wurtzite ZnSe was studied in HSE06@PBE, where its calculated energy gap equals 2.40 eV. In the lab, it shows a band gap of 2.8 eV (wurtzite).
hexagonal La$_2$O$_3$ (P-3m1, #164) (+2% uniaxial strain along [1-100], other dimensions held) was studied in DFT (PBE), where its mean distance to the closest neighbouring atom equals 2.461 angstrom, its shortest O–neighbor distance in the first coordination shell equals 2.390 angstrom and its maximum distance from O to its first-shell neighbors equals 2.798 angstrom.
In2GaSc3N6 (Cm) was studied in AM05, where its calculated minimum direct energy gap equals 1.676 eV.
Within WC, PbSiGe$_2$ (P3m1, #156) is found to have a near-Fermi-level density of states (DOS, window half-width ≈ 0.4 eV) of 0.179 states/eV per atom.
Within DFT (PBE), G-phase Sc$_6$Ni$_{16}$Si$_7$ is found to have a V/N of 12.8 A^3/atom.
BaGa$_2$ (P4/nmm, #129) was studied in PET-OMAD-S (machine-learned potential), where its stiffness matrix element C44 equals 13.35 GPa.
Rb$_2$CoTe$_2$O$_6$ (C2/m, #12) was studied in PBE+U, where its net magnetization equals 0.00 μB per atom.
K$_2$WO$_4$ (C2/m, #12) (-0.8% biaxial strain in the (001) plane) was studied in DFT (PBEsol) (remark: without LO-TO splitting), where its highest phonon wavenumber at q = 0 (without LO–TO splitting) equals 926 1/cm. Measurements on unstrained K2WO4 (C2/m) find a highest zone-centre phonon of 927 cm⁻¹ (powder, Raman spectroscopy).
Within DFT (PBEsol), Pb$_2$SiSe$_4$ (P2$_1$/c, #14) is found to have a shortest Se–neighbor distance in the first coordination shell of 2.280 angstrom and a maximum distance from Se to its first-shell neighbors of 2.293 angstrom.
ZrSiO$_4$ (F-43m, #216) (on the lattice of TiSiO4) was studied in DFT (PBE), where its calculated minimum direct energy gap equals 5.287 eV.
Within DFT-LDA, Ge$_2$As$_2$Te$_5$ (P3m1, #156) (P3m1 order with 14% unlike pairs) (remark: doubtful: it includes the strain energy of another functional's geometry) is found to have a ΔE relative to the P-3m1 ordered structure (29% unlike pairs) of 11.68 meV/atom.
Within DFT (PBEsol), Ta$_3$Nb$_3$CN$_5$ (P4mm, #99) is found to have a V/N of 10.6 A^3/atom.